- MgIr₂Ga₂ (P4/mbm): DFT (r2SCAN) imaginary part of the interband dielectric function at 0.5 eV 34, imaginary part of the interband dielectric function at 0.75 eV 21, imaginary part of the interband dielectric function at 1 eV 16, imaginary part of the interband dielectric function at 1.25 eV 19, imaginary part of the interband dielectric function at 1.5 eV 25, imaginary part of the interband dielectric function at 2 eV 17
- SrZnF₅ (C2/c): DFT (r2SCAN) average Bader charge of Sr 1.75 e, average Bader charge of Zn 1.76 e, average Bader charge of F -0.70 e
- Zr6MoIn (R-3): DFT (r2SCAN) shear modulus μ 43.1 GPa, Young modulus 113 GPa, Poisson ratio 0.31, crystallographic density Dx 7.17 g/cm3, bulk modulus B 97.2 GPa, AU 0.08
- CsTl₂MoCl₆ (P2₁/c): r²SCAN+U+rVV10 principal EFG component Vzz at the Cs site -7.87 ×10²¹ V/m², Cs-site field-gradient asymmetry parameter 0.82, magnitude of CQ(Cs) 0.653 MHz, highest-frequency Cs NQR line 0.130 MHz, principal EFG component Vzz at the Tl site 3.37 ×10²¹ V/m², Tl-site field-gradient asymmetry parameter 0.92
- CaLaAgGa (F4̄3m): DFT (r2SCAN) elastic constant C11 66.9 GPa, elastic constant C12 42.6 GPa, elastic constant C44 32.1 GPa
- BaGdCuTe3 (Cmcm): r²SCAN+rVV10 average spin moment per Gd atom including induced moments 7 Bohr magnetons
- CoSb₂F₁₂ (P1̄): r²SCAN+U+rVV10 Pugh ratio (K/G) 1.50, longitudinal speed of sound 3.43 km s⁻¹, vt 2.04 km s⁻¹, average sound velocity 2.26 km s⁻¹, Debye temperature TD 287 K, theoretical minimum κL 0.76 W/m·K
- TaNb₃In₂C₂ (P3m1): DFT (r2SCAN) average Bader charge of Ta 1.29 e, average Bader charge of Nb 1.21 e, average Bader charge of In -0.53 e, average Bader charge of C -1.93 e
- AcHCl2 (P21/m): DFT (r2SCAN) calculated band gap Eg 4.60 eV
- LaZn3N3 (P63/mmc): DFT (r2SCAN) formation energy -0.47 eV atom⁻¹
- Ag₄Se₂S (C2/m): DFT (r2SCAN) real permittivity ε′ at 633 nm 9.7, dielectric loss factor ε″ at 633 nm wavelength 6.3
- Cd3MnBr8 (R-3m): r²SCAN+U+rVV10 formation energy -1.10 eV atom⁻¹
- RbCeSn₂Br₈ (P1̄): r²SCAN+U calculated band gap Eg 2.08 eV
- Sc₂IrSn (P4/mmm): DFT (r2SCAN) number of electrons in occupied 3d states per Sc atom 1.9, barycentre of the filled part of the Sc 3d band referenced to the Fermi energy -2.60 eV, number of electrons in occupied 5d states per Ir atom 8.1, barycentre of the filled part of the Ir 5d band referenced to the Fermi energy -3.31 eV, number of electrons in occupied 5s states per Sn atom 1.4, barycentre of the filled part of the Sn 5s band referenced to the Fermi energy -7.74 eV
- Cu₂NiF₆ (C2/c): hybrid DFT (HSE06) calculated band gap Eg 4.33 eV
- Na5AmTaP4 (Cc): DFT (r2SCAN) V/N 24.3 A^3/atom
- NaMgZnF6 (P42nm): DFT (r2SCAN) formation energy -2.76 eV atom⁻¹
- Ti5Co6Al (Immm): DFT (r2SCAN) principal EFG component Vzz at the Al site -0.36 ×10²¹ V/m², Al-site field-gradient asymmetry parameter 0.60, magnitude of CQ(Al) 1.27 MHz, highest-frequency Al NQR line 0.361 MHz
- WNi12In3 (P4/mmm): DFT (r2SCAN) principal EFG component Vzz at the W site 3.83 ×10²¹ V/m², W-site field-gradient asymmetry parameter 0.00
- NbW₃Te₆Se₂ (Pmm2): r²SCAN+rVV10 average atomic basin volume of niobium from Bader analysis 14.4 Å^3, average atomic basin volume of tungsten from Bader analysis 16.6 Å^3, average atomic basin volume of tellurium from Bader analysis 30.2 Å^3, average atomic basin volume of selenium from Bader analysis 26.2 Å^3
- CaCuSi (I4₁md): DFT (r2SCAN) calculated band gap Eg 0.00 eV
- PuSi (Pnma): DFT (r2SCAN) saturation magnetization 1.54 T, spin polarization P at the Fermi energy 47 %; vs observed: saturation moment per atom 0.165 μB (saturation magnetisation)
- Sc₃Ti₅N₈ (R3̄m): DFT (r2SCAN) elastic constant C11 518 GPa, elastic constant C12 133 GPa, elastic constant C13 139 GPa, elastic constant C33 517 GPa, elastic constant C44 200 GPa, elastic constant C14 -9.3 GPa
- Mg3SnTe4 (P2/c): r²SCAN+rVV10 electron effective mass m* 0.29 m_0
- Ca2Zn2Ga3 (C2/m): DFT (r2SCAN) bare intraband plasma frequency ħω_p 4.77 eV, smallest principal value of unscreened ħω_p 4.20 eV, lowest bulk plasmon energy 12.66 eV, −ε′/ε″ (633 nm) 0.22, solar absorptance αs (opaque) 36 %, visible light transmission (VLT) through a 10 nm film 20 %
- KZnAs (P-6m2): r²SCAN+rVV10 formation energy -0.58 eV atom⁻¹
- LiCuF₅ (C2/c): r²SCAN shifted to the HSE06 gap calculated absorption onset relative to the band gap 0.05 eV, direct absorption onset at α = 10 μm⁻¹ 2.33 eV, direct absorption coefficient at 589 nm 0.00 per μm, ideal solar cell efficiency for a 0.5 μm thick absorber with direct absorption only 15.6 %
- Rb₄IrO₄ (I4/m): DFT (r2SCAN) magnitude of CQ(O) 4.60 MHz, highest-frequency O NQR line 1.36 MHz
- CoZr6Cl15 (Im-3m): DFT (r2SCAN) shear modulus μ 21.1 GPa, Young modulus 52.2 GPa, Poisson ratio 0.24, crystallographic density Dx 3.49 g/cm3, bulk modulus B 33.0 GPa, AU 0.45
- Sr₆RhPt (Amm2): r²SCAN+rVV10 elastic constant C11 34.3 GPa, elastic constant C12 18.2 GPa, elastic constant C13 10.8 GPa, elastic constant C22 51.6 GPa, elastic constant C23 16.3 GPa, elastic constant C33 29.4 GPa
- CuPdF₄ (Pc): DFT (r2SCAN) elastic constant C44 40.7 GPa, elastic constant C55 29.2 GPa, elastic constant C66 30.8 GPa, elastic constant C15 17.8 GPa, elastic constant C25 1.4 GPa, elastic constant C35 4.8 GPa
- Sc5P3 (P63/mcm): DFT (r2SCAN) imaginary part of the interband dielectric function at 3 eV 8.8, imaginary part of the interband dielectric function at 5 eV 8.5